DFT results

PBEsol gives CdMnSSe in Cm (-1% biaxial strain in the (001) plane) a largest spin moment on one atom of 4.087 μB, an energy relative to the unstrained cell of 1.036 meV/atom and a mean in-plane stress, positive in tension of -0.651 GPa.
r2SCAN predicts that Co3CdO4 in P3m1 has a largest spin moment on one atom of 2.463 μB.
r2SCAN predicts that MnIn2O5 in Cmc2_1 has a largest spin moment on one atom of 2.960 μB.
PBE gives VO in R-3m (-1% strain applied along the [0001] axis) a largest spin moment on one atom of 1.869 μB, an energy relative to the unstrained cell of 0.703 meV/atom and a uniaxial stress, positive in tension of -2.034 GPa.
PBE gives Li2Ni11CdBi7 in Pm a largest spin moment on one atom of 0.000 μB.
r2SCAN predicts that Ga2Ni2Y2O9 in Pbam has a largest spin moment on one atom of 1.210 μB.
r2SCAN predicts that NiCO3 in R-3c (+2% uniaxial strain along [11-20], other dimensions held) has a largest spin moment on one atom of 1.688 μB, an energy relative to the unstrained cell of 3.032 meV/atom and a uniaxial stress, positive in tension of 5.896 GPa. Experimentally, NiCO3 (R-3c) has an ordered moment of 1.9 μB (for Ni, at 4.5 K, by neutron diffraction, on a powder).
PBE+U predicts that Zn2CoK3F9 in C2/m has a largest spin moment on one atom of 2.810 μB.